DFT results

When Ti₂O₇S (C2/m) is calculated with r2SCAN+rVV10, the V/N is 13 A^3/atom.

When Sb₂B₃N₃TeBr (P321) is calculated with r2SCAN+rVV10, the V/N is 20 A^3/atom.

When CoPt2Te4 (P3m1) is calculated with r2SCAN+rVV10, the V/N is 23 A^3/atom.

We ran DFT-r2SCAN on CoMnB (Pnma) and found that its V/N is 10 A^3/atom.

When HfSbSiSe₆ (C2/m) is calculated with r2SCAN+rVV10, the V/N is 27 A^3/atom.

When InZn₃Cu₃ (P3m1) is calculated with DFT-r2SCAN, the V/N is 14 A^3/atom.

When Ge (I4₁/a) is calculated with DFT-r2SCAN, the V/N is 21 A^3/atom. Measurements on Ge (Fd-3m) find a volume of 22.63 Å³/atom (diffraction).

We ran r2SCANh on CdMgNd₂Fr₂Po₆ (Amm2) and found that its V/N is 43 A^3/atom.

When BiTlCd₄As₄ (P2/m) is calculated with r2SCAN+rVV10, the V/N is 25 A^3/atom.

When Fe2TaAl (P3m1) is calculated with DFT-r2SCAN, the V/N is 13 A^3/atom.

We ran r2SCAN+rVV10 on ZnSbCl₇ (P2₁) and found that its V/N is 26 A^3/atom.

We ran r2SCAN+U+rVV10 on WSeF2 (P3) and found that its V/N is 18 A^3/atom.

When SnBa₂GeO₆ (Fm-3m) is calculated with DFT-r2SCAN, the V/N is 13 A^3/atom.

When SrInO₄N (Pmmn) is calculated with DFT-r2SCAN, the V/N is 13 A^3/atom.

We ran r2SCAN+U on CuO (P4/mbm) and found that its V/N is 10 A^3/atom. In the lab, CuO (C2/c) shows a volume of 10.13 Å³/atom (diffraction).

We ran DFT-r2SCAN on RuScAu₂O₆ (P2/m) and found that its V/N is 13 A^3/atom.

We ran DFT-r2SCAN on Ra₂Ge (Fm-3m) and found that its V/N is 47 A^3/atom.

We ran DFT-r2SCAN on Ta₂SrH₇ (Fd-3m) and found that its V/N is 9 A^3/atom.

When Zn₆Cd₁₅Ag₂₃S₉ (P-4m2) is calculated with r2SCAN+rVV10, the V/N is 19 A^3/atom.

We ran r2SCAN+rVV10 on SiTe₂Se₂ (P1) and found that its V/N is 30 A^3/atom.

When BeZnMgO₃ (Pna2₁) is calculated with DFT-r2SCAN, the V/N is 10 A^3/atom.

When InCdSrSb₂ (R-3m) is calculated with r2SCAN+rVV10, the V/N is 32 A^3/atom.

We ran DFT-r2SCAN on In₁₃Au₈Hf₃ (R3m) and found that its V/N is 23 A^3/atom.

When Cr₂VCAs (Cmcm) is calculated with DFT-r2SCAN, the V/N is 12 A^3/atom.